| Formula | Space group | System | Method | Remark | Result | observed |
|---|---|---|---|---|---|---|
| PtNi2Al3 | Cmmm | (100) surface, 4.1 Å film | DFT (PBEsol) | - | surface energy per unit area 1.7 J/m^2 | - |
| Rb2NiO2 | I4/mmm, tetragonal | - | SevenNet-0+D3(BJ) (machine-learned potential) | - | incompressibility 25 GPa | - |
| ordered Mg0.8Zn0.2O | I4/m, tetragonal | (110) slab, film 9.4 angstroms in thickness | DFT (PBE) | - | ionization potential 4.8 eV | - |
| GaAl2As2P | P3m1, trigonal | neutral arsenic antisite on the aluminum site (next to 3 As and 1 P), calculated in a cell of 24 atoms | DFT (PBEsol) | - | computed E_gap (HOMO-LUMO) 0.000 eV | - |
| ordered CuInS0.5Te1.5 | C2, monoclinic | - | PET-MAD-S 1.6 (machine-learned potential) | - | enthalpy of formation -0.4 eV atom⁻¹ | - |
| β-beryllium monoxide | - | (001) slab, film 6.7 angstroms in thickness | HSEsol | - | computed band gap 6.9 eV | bulk BeO (wurtzite, P63mc): band gap = 10.6 eV |
| BaZnAsF | P4/nmm, tetragonal | tellurium on the arsenic site, 12.5% Te substitution | DFT (r2SCAN) | - | a-axis length 4.323 Å; c-axis lattice parameter 9.369 Å; ⟨dNN⟩ (dopant site, 4-fold coordination) 2.833 Å; relative change in volume per atom 2.121 % | - |
| Sr2CoNiO5 | P4/mmm, tetragonal | - | WC | - | magnetization M 0.4 μB per atom | - |
| NiFe | Pmma, orthorhombic | (001) slab, film 12.9 angstroms in thickness | DFT (r2SCAN) | - | N(E) within ~0.2 eV of EF 0.592 states/eV per atom; spin polarization near EF -50.16 %; largest local spin magnetic moment μ_spin 3.150 Bohr magnetons | - |
| Si5CGe4 | Imm2, orthorhombic | (100) slab, film 5.6 angstroms in thickness | DFT (r2SCAN) | doubtful: it includes the strain energy of another functional's geometry | surface energy per unit area 1.2 J/m^2 | - |
| SrPd5 | P6/mmm, hexagonal | - | DFT (PBE) | - | mean atomic volume 19 Å3/atom | volume = 18.66 Å³/atom (diffraction) |
| spinel cadmium aluminum sulfide | - | arsenic on the sulfur site, 6.25% As substitution | DFT (PBEsol) | - | a-axis length 10.29 Å; ⟨dNN⟩ (dopant site, 4-fold coordination) 2.526 Å; relative change in volume per atom 1.212 % | - |
| SrAg2 | Imma | (110) surface, 8.2 Å film | PBE+D3(BJ) | - | N(E) within ~0.2 eV of EF 0.487 states/eV per atom | - |
| ordered CdS0.5Se0.5 | P4/mmm, tetragonal | neutral sulfur-site vacancy, calculated in a cell of 32 atoms | DFT (PBE) | - | N(E) within ~0.4 eV of EF 0.113 states/eV per atom | - |
| ordered Ge0.375Si0.625 | Cm, monoclinic | - | DFT (PBE) | - | a-axis length 13.07 Å; unit-cell parameter b 3.946 Å; c-axis lattice parameter 6.830 Å | - |
| ordered Zr0.5Ti0.5O2 | I-4m2, tetragonal | scandium on the titanium site, -1% biaxial strain in the (001) plane, 1/5 doping | DFT-LDA | - | net spin magnetization integrated over the cell 1 Bohr magnetons; largest local spin magnetic moment μ_spin 0.176 Bohr magnetons | - |
| Mn2NiAg | P4/mmm | (110) surface, 6.1 Å film | DFT (PBE) | doubtful | N(E) within ~0.2 eV of EF 0.563 states/eV per atom; spin polarization near EF -28.22 % | - |
| ordered Ta0.5Nb0.5C | P-6m2, hexagonal | - | MACE-MPA-0 (machine-learned potential) | without LO-TO splitting | highest-frequency Γ mode without LO–TO splitting 554 cm-1 | - |
| HfTiSi2 | Pmc21 | - | DFT (PBE) | - | mean atomic volume 16 Å3/atom | - |
| boron monophosphide (BP) | I-4m2, tetragonal | beryllium on the boron site, +1.5% biaxial strain in the (001) plane, 1/16 doping | DFT (PBE) | - | a-axis length 3.264 Å; c-axis lattice parameter 4.545 Å; ⟨dNN⟩ (dopant site, 4-fold coordination) 2.070 Å; relative change in volume per atom 0.577 % | - |
| PbCdTe2 | R-3m, rhombohedral | (11-20) slab, film 8.7 angstroms in thickness | DFT-LDA | - | conduction band minimum below the vacuum level 4.5 eV | - |
| NbW2MoS8 | P3m1 | neutral S vacancy (site 3 of 8), 36-atom cell | PBE+rVV10L | doubtful | N(E) within ~0.4 eV of EF 0.214 states/eV per atom | - |
| Al13In2GeP12As4 | P1, triclinic | - | DFT (PBE) | doubtful | largest local spin magnetic moment μ_spin 0.014 Bohr magnetons | - |
| MgAl2Si2 | - | (11-20) surface slab, roughly 8 angstroms thick, using the ordered phase's crystallographic axes | DFT (PBEsol) | - | a-axis length 6.589 Å; unit-cell parameter b 7.035 Å; avg. NN distance rNN 2.540 Å; out-of-plane distance between the outermost atoms 6.505 Å | - |
| Sc2AlN3 | I4/mmm, tetragonal | - | r2SCAN0 | - | computed band gap 2.4 eV | - |
| ScInN2 | Pmn21 | - | HSEsol | - | computed largest spacing between adjacent energy levels near the Fermi level 2.447 eV; computed E_gap (HOMO-LUMO) 2.447 eV | - |
| SnGeTe2 | R3m | - | SevenNet-l3i5 (machine-learned potential) | - | mean atomic volume 31 Å3/atom | - |
| Al6Sb4AsP | C222 | - | hybrid DFT (HSE06) | doubtful: it includes the strain energy of another functional's geometry | excess enthalpy over a mechanical mixture of I-4m2 Al3Sb2P and I-4m2 Al3Sb2As -0.620 meV per atom | - |
| D022 tantalum trialuminide | I4/mmm, tetragonal | (100) slab, film 7.7 angstroms in thickness | PET-OMat-S (machine-learned potential) | - | surface energy per unit area 1.9 J/m^2 | - |
| ordered Ta0.5Nb0.5As0.5P0.5 | Pc, monoclinic | - | DFT (PBE) | doubtful | G_VRH 99.86 GPa; Young's modulus (Voigt–Reuss–Hill average) 253.3 GPa; Poisson's ratio (Voigt–Reuss–Hill average) 0.268 | - |
| HfSc3N4 | Pm-3m, cubic | - | DFT (r2SCAN) | - | incompressibility 234 GPa | - |
| ordered HfSSe0.5Te0.5 | P3m1, trigonal | - | optB86b-vdW | - | N(E) within ~0.4 eV of EF 0.196 states/eV per atom | - |